Hg2TeBr3 (P21/c): theory against experiment

Band gap
- calculated, HSE06: 2.68 eV
- calculated, r²SCAN+rVV10: 2.11 eV
- calculated, r²SCAN+D4: 2.16 eV
- experiment: 2.03 eV (optical absorption edge)